DFT results

cubic Sc2ZnGa (Fm-3m, No. 225) was studied in HSEsol, where its density of states within about 0.2 eV of the Fermi level equals 0.442 states/eV per atom and its mean Fermi velocity equals 4.712 10⁵ m/s.

Within BEEF-vdW, orthorhombic NiB (nickel monoboride) (Cmcm, No. 63) is found to have a volume of 8.1 Å³/atom. As measured, NiB (Cmcm) has a volume of 8.02 Å³/atom (diffraction).

Within r2SCAN meta-GGA, rhombohedral KN3 (potassium azide) (R-3m, No. 166) is found to have a volume of 20.3 Å³/atom. Experiment gives KN3 (I4/mcm) a volume of 16.62 Å³/atom (diffraction).

Within HSE06 hybrid DFT, monoclinic Na2ScSbS4 (P2/m, No. 10) is found to have a calculated smallest direct gap of 2.225 eV.

Within N12, rhombohedral Sc2PC (R-3m, No. 166) is found to have a density of states within about 0.2 eV of the Fermi level of 0.336 states/eV per atom, a mean Fermi velocity of 6.034 10⁵ m/s, a Drude plasma energy (mean over directions) of 4.955 eV, a Drude plasma energy (in the basal plane) of 5.785 eV, a Drude plasma energy (along c) of 2.598 eV and a resistivity times mean free path, ρλ (mean over directions) of 13.28 10⁻¹⁶ Ω m².

monoclinic Ag2SnSeSTe (Cc, No. 9) was studied in r2SCAN meta-GGA, where its volume equals 28.5 Å³/atom.

Within PET-OMat-S (machine-learned potential), tetragonal Hf7Ir (I4/mmm, No. 139) is found to have a shear modulus (Hill average) of 26.56 GPa, a Young's modulus (Hill average) of 74.15 GPa, an elastic constant C11 of 167.1 GPa, an elastic constant C12 of 88.51 GPa, an elastic constant C13 of 102.5 GPa and an elastic constant C33 of 146.3 GPa.

orthorhombic Ag2ZnSiS2Se2 (Fmm2, No. 42) was studied in DFT (PBEsol), where its bulk modulus equals 67 GPa.

Within EAM (force field), tetragonal Zr4PtAg (P4/mmm, No. 123) is found to have a bulk modulus of 119 GPa.

rhombohedral Sr2PtZn (R3m, No. 160) was studied in MACE-MPA-0 (machine-learned potential), where its formation energy equals -0.60 eV/atom.

Within optB88-vdW, tetragonal RhCu2Al (P4mm, No. 99) is found to have a density of states within about 0.2 eV of the Fermi level of 0.386 states/eV per atom and a mean Fermi velocity of 4.957 10⁵ m/s.

trigonal Ga2AlN2As (P3m1, No. 156) was studied in r²SCAN+D3(BJ), where its formation energy equals -0.56 eV/atom.

Sc4Zr2Pd5Pt (C2/m) was studied in PET-OMat-S (machine-learned potential), where its volume equals 19.1 Å³/atom.

rhombohedral ordered Cs0.5Rb0.5H (R3m, No. 160) was studied in PBEsol+D4, where its static dielectric constant equals 7.9.

Within DFT (PBEsol), hexagonal Ti2PtCuAl2 (P-6m2, No. 187) is found to have a volume of 14.7 Å³/atom.

Within DFT (PBEsol), tetragonal Al5P2As2Sb (I-4m2, No. 119) is found to have a volume of 23.0 Å³/atom.

B1 cadmium sulphide (+1% uniaxial strain along [111]) was studied in DFT (PBEsol), where its energy relative to the unstrained cell equals 0.544 meV/atom and its uniaxial stress, positive in tension equals 0.908 GPa.

Within r2SCAN meta-GGA, CaInSnH (P3m1) is found to have a volume of 23.0 Å³/atom.

Sc2RuAgC (P4/mmm) was studied in DFT (PBEsol), where its volume equals 15.8 Å³/atom.

rhombohedral TaIrRuAl (R3m, No. 160) was studied in HSE06 hybrid DFT, where its density of states within about 0.4 eV of the Fermi level equals 0.730 states/eV per atom.

tetragonal MnPtCu2 (I4/mmm, No. 139) was studied in HSE06 hybrid DFT, where its elastic constant C13 equals 117.3 GPa, its elastic constant C33 equals 177.2 GPa, its elastic constant C44 equals 79.41 GPa, its largest spin moment on one atom equals 4.370 μB, its Poisson's ratio (Hill average) equals 0.323 and its longitudinal speed of sound in a polycrystal equals 4.346 km/s.

Within r2SCAN meta-GGA, hexagonal Zr4B2TeSe (P-6m2, No. 187) (on the lattice of Zr4C2TeSe) is found to have a phonon-limited resistivity at 300 K of 34.9 μΩ cm.

rhombohedral ZrNb2N3 (R32, No. 155) was studied in DFT (PBEsol), where its phonon-limited resistivity at 300 K equals 31.6 μΩ cm.

monoclinic Cs2Na3LiF6 (C2, No. 5) was studied in DFT-LDA (remark: doubtful: it includes the strain energy of another functional's geometry), where its formation energy equals -2.89 eV/atom.